Simulation summary

| compound | space group | experimental value | method | remark | average volume per atom [Å3/atom] |
|---|---|---|---|---|---|
| ZnCuSn2O6 | Cm | - | MACE-MPA-0+D3(BJ) (machine-learned potential) | doubtful: it relaxed to a cell whose proportions differ from the given one's by over 8% | 12.3 |
| CaCu5-type lanthanum pentanickel | - | volume 14.42 Å³/atom (diffraction) | SevenNet-l3i5 (machine-learned potential) | - | 14.2 |